When LaLuCu2 in Fm-3m is calculated with DFT (r2SCAN), the atomic volume is 22 Å^3/atom.
We ran DFT (r2SCAN) on HfO2: monoclinic HfO2 with 1 Si and 2 H added, and 1 Hf and 1 O removed, in charge state −2, structure e6808a and found that its E_rel (start = 0) is -1.84 eV.
When Tl2YCuCl6 in R3 is calculated with r²SCAN+rVV10, the atomic volume is 27 Å^3/atom.
We ran DFT (LDA) on YAl(BO3)2 in R-3 and found that its E_form is -3.3 eV atom⁻¹.
We ran TASK on Ca2ZnSi2O7 in P-421m and found that its calculated bandgap is 6.3 eV.
We ran r²SCAN+rVV10 on FeBr3 in R-3 and found that its crystal density is 4.53 g/cm3, its formation energy ΔEcp relative to the most competing phases is -47 meV/atom and its cohesive energy Ec is 3.02 eV atom⁻¹. As measured, it has a density of 4.5 g/cm³ (hexagonal) and a cohesive energy of 2.64 eV per atom (heats of formation).
When magnesium-doped InP containing 15 mol% AlP, with a dopant concentration of 10^18.3 cm⁻³, after growth in 10^−1 bar of hydrogen at 720 °C and anion share 0.9 followed by annealing at 550 °C is calculated with our DFT code (r²SCAN) (remark: in holes, at the solubility limit), the log10 of the doping limit per cubic centimeter is 17.81.
When CaPtZnSi2 in I4mm (spin-restricted) is calculated with DFT (r2SCAN), the crystal density is 6.56 g/cm3, the cohesive energy Ec is 4.30 eV atom⁻¹ and the Fermi-level density of states is 0.33 per eV per atom.
We ran r²SCAN+rVV10 on ZnNiF6 in R-3 and found that its E_form is -2.1 eV atom⁻¹.
We ran hybrid DFT (HSE06) on ZnGa2ZrN4 in P3m1 and found that its atomic volume is 12 Å^3/atom.
When Si with 1×10¹⁶ cm⁻³ Ga at +0.3% strain is calculated with VASP (PBEsol), the dopant ionization energy is 43.2 meV and the root mean square (RMS) radius is 2.55 nm.
When SrScSb in I4/mmm is calculated with a learned potential, on slabs that it relaxed and DFT didn't, the weighted surface energy ⟨γ⟩ from the Wulff construction (slabs optimised with an ML potential, not with DFT) is 0.70 J/m^2, the Wulff area fraction of the main facet family from slabs relaxed with a machine-learning potential but not with DFT is 41 %, the flatness of the equilibrium crystal shape from slabs relaxed with a machine-learning potential rather than DFT is 1.77, the elongation of the Wulff polyhedron based on surface slabs relaxed by a machine-learned force field instead of DFT is 1 and the sphericity of the equilibrium crystal shape from slabs relaxed with a machine-learning potential rather than DFT is 0.87.
When InOCl in Pmmn is calculated with r²SCAN+rVV10, the DOS effective mass of electrons mde is 0.35 m_0, the lightest principal electron mass is 0.30 m_0, the maximum directional electron effective mass is 0.43 m_0, the CB to CB+1 separation ΔE at the CBM k-point is 2.74 eV, the valence-band DOS effective mass is 6.15 m_0 and the minimum eigenvalue of the hole effective-mass tensor is 0.74 m_0.
We ran DFT (PBE) on the (112) CaAu surface in I41/amd and found that its work function φ is 3.1 eV.
We ran hybrid DFT (HSE06) on FeSi4P4 in P1 and found that its calculated minimum direct energy gap is 2.08 eV. In experiments on it, the smallest direct gap is 1.29 eV (powder, diffuse reflectance).
When germanium(IV) oxide (GeO2) in Pnma is calculated with DFT (r2SCAN), the E_form is -1.8 eV atom⁻¹. In experiments on GeO2 (phase not stated), the formation enthalpy is -536.8 kJ/mol, or -1.855 eV/atom (298 K).